Computed values

When TiPtGe (F-43m) at ambient pressure is measured, a = 5.935 Å (powder, diffraction). When half-Heusler TiPtGe (F-43m) (at 3 GPa) is calculated with DFT (r2SCAN), the a is 5.916 Å, the mass per unit volume is 10.12 g/cm^3, the average distance from each atom to its closest neighbor is 2.562 Å, the smallest first-neighbour distance of germanium is 2.562 Å, the maximum first-shell Ge–neighbour separation r_max is 2.562 Å and the volume change is -1.697 %.
We ran MACE-MPA-0+D3(BJ) (machine-learned potential) on GeBiSe3 (R-3) and found that its ΔE_f is -0.35 eV atom⁻¹.
We ran DFT (LDA) on PdRuSi (F-43m) and found that its DOS near E_F (about ±0.2 eV) is 0.670 states/eV per atom, its mean magnitude of the group velocity on the Fermi surface is 5.286 10⁵ m/s, its G_H is 70.56 GPa, its Hill-averaged Young's modulus is 191.7 GPa, its C11 is 403.2 GPa and its C12 is 137.1 GPa.
We ran r²SCAN+SOC on Ir4YSc (F-43m) and found that its ΔE_f is -0.87 eV atom⁻¹.